## PbPt<sub>5</sub>P (#123)
HSE06 results
volume: 16 Å³/atom

## ordered Mg<sub>0.375</sub>Hg<sub>0.125</sub>Zn<sub>0.5</sub>S (#156)
SevenNet-l3i5 (machine-learned potential) results
volume: 22 Å³/atom

## alpha-tetrathiafulvalene (C<sub>6</sub>H<sub>4</sub>S<sub>4</sub>) (#14), biaxially strained by +1% in the (001) plane
r2SCAN+D3(BJ) results
volume: 14 Å³/atom
observed: unstrained C6H4S4 (P21/c): volume 13.85 Å³/atom (98 K, diffraction)

## Ruddlesden-Popper MoSr<sub>2</sub>O<sub>4</sub>
PET-OMat-S (machine-learned potential) results
volume: 15 Å³/atom